DFT results

| compound | space group | case | theory | result | experiment |
|---|---|---|---|---|---|
| calcite-type AlBO3 | R-3c | - | PBEsol | lattice parameter along the a axis 4.478 angstrom; cell length c 13.72 angstrom; calculated density 3.587 g/cm3; average nearest-neighbour interatomic distance 1.492 angstrom; shortest center-to-vertex distance in the Al coordination polyhedron 1.926 angstrom; longest Al–X distance (X = first-shell neighbor) 1.926 angstrom | a = 4.464, c = 13.745 Å (X-ray diffraction at ambient conditions) |
| ordered SrZr0.5Ti0.5O3 | I4/m | +1% strain applied along the [001] axis | r2SCAN | lattice parameter along the a axis 5.626 angstrom; cell length c 8.186 angstrom; calculated density 5.259 g/cm3; average nearest-neighbour interatomic distance 2.110 angstrom; shortest center-to-vertex distance in the Ti coordination polyhedron 1.959 angstrom; longest Ti–X distance (X = first-shell neighbor) 1.991 angstrom | - |